DFT results

SevenNet-0 (machine-learned potential) run on Be3ZnO4 in Amm2 finished: bulk modulus = 167 GPa
mBJ run on Al6PSb2As3 in No. 6 finished: hole mass (harmonic mean over directions) = 0.304 m_e
PBE run on Al3B2P2As3(11-20) in No. 160, 5.6-Å-thick slab finished: work function = 4.8 eV
PBE+U run on ordered Hf0.25Ti0.75O2 in No. 121 finished: volume = 11 Å³/atom
MACE-MPA-0 (machine-learned potential) run on InGa4As5 in Cm, neutral In-on-Ga antisite (site 2 of 4), 30-atom cell, from the pure elements finished: formation energy = 0.3 eV
EAM (force field) run on γ′-Co3Al(111), 6.1-Å-thick slab finished: surface energy = 1.6 J/m2
LDA run on ordered Zr2In0.5Ga0.5 in No. 187 finished: density of states within about 0.4 eV of the Fermi level = 0.904 states/eV per atom
LDA run on 1T-hafnium diselenide in No. 164 finished: volume = 23 Å³/atom
LDA run on NiSn in Pnma, (001) surface, 8.7 Å film (remark: doubtful: it includes the strain energy of another functional's geometry) finished: surface energy = 1.2 J/m2
HSE06 run on AlP, sheet finished: ionization energy = 5.8 eV
r2SCAN+rVV10 run on Co3Si(0001) in No. 194, 3.9-Å-thick slab finished: surface energy = 2.7 J/m2
PBE run on hexagonal close-packed lutetium(0001), 10.9-Å-thick slab finished: mean distance to the nearest neighbour = 3.369 Å, distance between the film's outermost nuclei = 8.142 Å, shortest distance between two atoms = 3.369 Å
PBEsol run on cubic silver(I) oxide(111), 8.1-Å-thick slab finished: electron affinity = 4.6 eV
PBEsol run on Be2KBO3F2 in R32, Zn-on-B substitution, 1 in 4 finished: net spin moment of the cell = 1 μB, largest spin moment on one atom = 0.256 μB
LDA run on wurtzite MgO in P63mc, (11-20) surface, 13.2 Å film finished: ionization energy = 6.0 eV; vs experiment: MgO (Fm-3m): ionisation energy = 9.1 eV (UPS)
PBE+D3 run on ordered Mg0.5Zn0.5Te(11-20) in No. 156, 4.4-Å-thick slab finished: ionization energy = 5.8 eV
r2SCAN run on Cs2S3 in Cmc21, (100) surface, 15.1 Å film finished: surface energy = 0.2 J/m2
PBEsol run on Co2NiSi6 in P-3m1, (10-10) surface, 13.0 Å film finished: mean distance to the nearest neighbour = 2.276 Å, distance between the film's outermost nuclei = 11.83 Å, shortest distance between two atoms = 2.252 Å
PET-OMAD-S (machine-learned potential) run on ordered PbSnS1.5Se0.5 in No. 1, neutral V_Pb center (next to 5 S and 1 Se), 32-site supercell, all Δμ = 0 relative to the elemental phases finished: formation energy = 1.0 eV
PET-OMat-S (machine-learned potential) run on Rh2Co2NiPtAl6 in No. 44 finished: bulk modulus = 173 GPa
RPBE run on ordered Ga0.2Al0.8As in No. 44 finished: hole mass (harmonic mean over directions) = 0.205 m_e
r2SCAN run on Ag2Ga in P-62m, Cd substituting for Ga (site 1 of 2), 1 in 9 finished: lattice constant a = 7.802 Å, lattice constant c = 2.888 Å, mean distance from the doped site to its 11 nearest neighbours = 2.884 Å, change in volume per atom = 0.891 %
PBEsol run on 2H-Si0.5Ge0.5(11-20), slab thickness 7.8 Å, H-passivated finished: ionization energy = 4.8 eV
PBEsol run on LiFe6Ge4 in R-3m, (0001) surface, 12.8 Å film (remark: doubtful) finished: net magnetic moment = 1.0 μB/atom
r2SCAN+D3(BJ) run on KMgScN2 in P-4m2 finished: computed widest gap near the Fermi level = 1.962 eV, computed gap between filled and empty levels = 1.962 eV
PBE run on ScCdInO4(11-20) in No. 160, 5.1-Å-thick slab finished: electron affinity = 3.6 eV
PBEsol run on vanadium nitride (VN) in No. 194, S_N center, 5.56% S-doped finished: density of states within about 0.4 eV of the Fermi level = 0.471 states/eV per atom
PBEsol run on Pt5Cu3Al2 in C2/m, Pb substituting for Pt (next to 6 Cu and 6 Pt), 1 in 15 finished: density of states within about 0.4 eV of the Fermi level = 0.488 states/eV per atom
r2SCAN run on YScTaNbO8 in P2 (remark: doubtful) finished: mean electron effective mass = 2.74 m_e
PBEsol run on dimolybdenum nitride (Mo2N) in No. 166 finished: volume = 12 Å³/atom; vs experiment: Mo2N (I41/amd): volume = 11.76 Å³/atom (diffraction)
rigid-ion Morse (force field) run on CoNiZrTiO6 in R3 finished: elastic Debye temperature = 537.2 K
PBE run on TiW3 in No. 65 finished: density of states within about 0.2 eV of the Fermi level = 0.756 states/eV per atom